Calculated properties

r2SCAN+rVV10 run on BMg2N3Zn [P-6m2] finished: formation energy = -0.89 eV per atom
r2SCAN+U run on NiO3Ra [P6_3/mmc] finished: magnetic moment = 0.00 μB per atom
r2SCAN run on cubic barium zirconium oxide finished: formation energy = -3.60 eV per atom; vs experiment: formation enthalpy -1780 kJ/mol (298 K, Barin's thermochemical tables)
PBEsol run on GeLa2SiTe [R3m] finished: phonon-limited resistivity at 300 K along the best direction = 33.14 μΩ cm, ratio of the highest to the lowest resistivity by direction = 8.28, phonon-limited resistivity at 77 K by Ziman's formula = 7.67 μΩ cm, rise of the phonon-limited resistivity with temperature at 300 K = 0.36 % per K, Drude lifetime of the electrons at 300 K = 7.2 fs, plasma energy in PBEsol = 3.81 eV
optB86b-vdW run on I6MgPd [P312] finished: density = 5.18 g/cm³, energy above competing phases = 37 meV/atom
HSE06 run on CaSiZn [P6_3/mmc] finished: calculated band gap = 0.00 eV
r2SCAN run on Ga3Zr2 [Fdd2] finished: spin polarisation of the current, negative for the minority spin = 0.0 %, lowest plasma frequency of any direction = 2.58 eV, highest plasma frequency of any direction = 4.09 eV, resistivity times mean free path = 19.7 10⁻¹⁶ Ω m², resistivity times mean free path, along the best axis = 13.7 10⁻¹⁶ Ω m², resistivity times mean free path, along the worst axis = 27.7 10⁻¹⁶ Ω m²
r2SCAN run on AuAsI4 [C2] finished: density = 5.35 g/cm³, cohesive energy = 2.01 eV/atom
r2SCAN+rVV10 run on ClOSW [C2/m] finished: magnetic moment = 0.00 μB per atom
r2SCAN run on Sr2Ca4N3Cl3 [P-3m1] finished: magnetic moment = 0.00 μB per atom
r2SCAN run on H6HfNa2 [P-62m] finished: formation energy = -0.14 eV per atom
r2SCAN run on AlTc3Th2 [Cmcm] finished: formation energy = -0.27 eV per atom